Computed values

| Crystal | Space group | System | Theory | Result |
|---|---|---|---|---|
| Sr2LaAlO5 | Ima2 | - | an estimate of Ce³⁺'s light (PBEsol ΔSCF and a learned potential's force constants) | estimated Stokes shift of Ce³⁺ 0.25 eV; estimated width of each of Ce³⁺'s two emission bands at 300 K 205 meV |
| NiB | Pnma | (100) surface, no spin | DFT-r2SCAN | work function 5.0 eV |